Computed values

[PBEsol] ZrV3 [Fm-3m, no. 225]: density = 6.759 g/cm3, mean nearest-neighbour distance = 2.690 Å, a = 6.213 Å, average distance from V to its 8 nearest neighbors = 2.690 Å, average distance from Zr to its 8 nearest neighbors = 2.690 Å
[PBEsol] zinc-blende ZnSe [F-43m]: density = 5.370 g/cm3, mean nearest-neighbour distance = 2.438 Å, a = 5.631 Å, mean distance between the selenium site and the 4 closest atoms = 2.438 Å [expt.: density 5.27 g/cm³ (zincblende), a = 5.67 Å (298 K)]
[PBEsol] Ti3NbH8 [Pm-3m, no. 221]: density = 4.726 g/cm3, mean nearest-neighbour distance = 1.904 Å, a = 4.413 Å, average distance from Ti to its 8 nearest neighbors = 1.901 Å, average distance from Nb to its 8 nearest neighbors = 1.941 Å
[PBEsol] AuAg2Sn [P-6m2, no. 187]: density = 11.73 g/cm3, mean nearest-neighbour distance = 2.873 Å, a = 3.067 Å, unit-cell edge length c = 9.236 Å, mean distance between the tin site and the 12 closest atoms = 3.027 Å
[PBEsol] ordered Si0.75Ge0.25O2 [Immm, no. 71]: density = 4.779 g/cm3, mean nearest-neighbour distance = 1.779 Å, a = 5.465 Å, b-axis lattice constant = 5.995 Å, unit-cell edge length c = 6.043 Å, average distance from Ge to its 6 nearest neighbors = 1.867 Å
[PBEsol] KLiSe [P4/nmm, no. 129]: density = 2.907 g/cm3, mean nearest-neighbour distance = 2.851 Å, a = 4.458 Å, unit-cell edge length c = 7.187 Å, mean distance between the selenium site and the 4 closest atoms = 2.625 Å [expt.: a = 4.517, c = 7.241 Å (Guinier X-ray powder diffraction)]
[PBEsol] CoPtNiAl3 [P4mm, no. 99]: density = 8.768 g/cm3, mean nearest-neighbour distance = 2.496 Å, a = 2.839 Å, unit-cell edge length c = 9.252 Å, mean distance between the cobalt site and the 14 closest atoms = 2.646 Å
[PBEsol] Al [Fm-3m]: density = 2.770 g/cm3, mean nearest-neighbour distance = 2.839 Å, a = 4.014 Å, mean distance between the aluminum site and the 12 closest atoms = 2.839 Å [expt.: density 2.7 g/cm³ (cast), a = 4.04 Å]
[PBEsol] rock-salt PbSe [Fm-3m], +3% uniaxial strain along [001]: density = 8.181 g/cm3, mean nearest-neighbour distance = 3.041 Å, minimum distance from Pb to its nearest neighbors = 3.041 Å, longest Pb bond length in the first coordination shell = 3.140 Å, average lateral strain = -0.227 % [expt.: unstrained PbSe (Fm-3m): density 8.15 g/cm³ (300 K)]
[PBEsol] TiAlN2 [P4/mmm, no. 123]: density = 4.784 g/cm3, mean nearest-neighbour distance = 2.062 Å, a = 2.916 Å, unit-cell edge length c = 4.197 Å, mean distance between the titanium site and the 6 closest atoms = 2.074 Å
[PBEsol] TiLi2Al [Fm-3m]: density = 2.546 g/cm3, mean nearest-neighbour distance = 2.659 Å, a = 6.140 Å, mean distance between the lithium site and the 8 closest atoms = 2.659 Å
[PBEsol] GaAs, -1.2% uniaxial deformation along [110]: density = 5.248 g/cm3, mean nearest-neighbour distance = 2.455 Å, minimum distance from As to its nearest neighbors = 2.455 Å, longest As bond length in the first coordination shell = 2.463 Å, average lateral strain = 0.289 % [expt.: unstrained GaAs (cubic, F-43m): density 5307 kg/m³, or 5.307 g/cm³ (single crystal)]